| crystal | symmetry | case | observed | method | remark | result |
|---|---|---|---|---|---|---|
| Th$_{2}$S$_{3}$ | Pnma | - | volume = 23.61 Å³/atom (diffraction) | BLYP | - | cell volume per atom 24.9 A^3/atom |
| triphylite (LiFePO$_{4}$) | - | - | ordered moment = 3.93 μB (olivine, single crystal, for Fe, 10 K, single-crystal neutron diffraction) | revPBE+D3 | D3 may have made this false | Fe spin moment 3.30 Bohr magnetons |
| Heusler Ni$_{2}$NbGa | - | - | a = 5.958 Å (Cu2MnAl type) | B3LYP | - | unit-cell edge length a 6.004 Å |
| NbI$_{5}$ | P$\bar{1}$ | r2SCAN+rVV10 optimized structure | - | QSGW with the vertex | - | calculated minimum direct energy gap 1.61 eV |
| double perovskite Ba$_{2}$MgWO$_{6}$ | - | - | static permittivity = 19 (complex perovskite, at microwave frequency) | r²SCAN+D4 | - | static dielectric constant 20.2 |
| wulfenite (PbMoO$_{4}$) | - | - | formation enthalpy = -1.819 eV/atom (298 K, Kubaschewski's thermochemical tables) | DFT-PBE | - | ΔH$_{f}$ -1.84 eV per atom |
| KVO$_{3}$ | Pbcm | - | - | revPBE | - | electronic contribution to the dielectric constant 2.95 |
| tetragonal CdP$_{2}$ | - | - | volume = 23.04 Å³/atom (diffraction) | DFT (LDA) | - | cell volume per atom 22.1 A^3/atom |
| A15 Mo$_{3}$Si | - | - | a = 4.89 Å (cubic) | PBE0 | - | unit-cell edge length a 4.855 Å |
| sillenite Bi$_{12}$SiO$_{20}$ | - | - | - | r²SCAN+rVV10 | - | cohesive energy per atom 4.33 eV per atom |
| Cu2O(SO4) | C2/m | - | CuS0.5O2.5 (alloy, C2/m): saturation moment per atom = 0.0575 μB (along b, 1.5 K, neutron diffraction) | revPBE | in its own antiferromagnetic order | net spin moment 0.00 μB per atom |
| ZnSO4·7H2O | P212121 | - | - | vdW-DF-cx | - | G (polycrystalline average) 11.9 GPa; polycrystalline elastic modulus E 31.2 GPa; ν (polycrystalline) 0.311; C11 40.1 GPa; C12 22.0 GPa; C13 21.5 GPa |
| orthorhombic Ni$_{2}$Si | - | - | formation enthalpy = -139 kJ/mol | r²SCANh | - | ΔH$_{f}$ -0.55 eV per atom |
| FeGe(OH)$_{6}$ | P1 | - | - | DFT (r2SCAN) | - | net spin moment 0.14 μB per atom |
| Ta$_{4}$AlC$_{3}$ | P6$_{3}$/mmc | - | a = 3.1, c = 24.1 Å (α) | DFT (r2SCAN) | - | unit-cell edge length a 3.087 Å; c-axis length 24.627 Å |
| defect chalcopyrite CdIn$_{2}$Te$_{4}$ | - | r2SCAN+rVV10 optimized structure | band gap = 1.15 eV (indirect) | QSGW | - | calculated band gap 2.11 eV |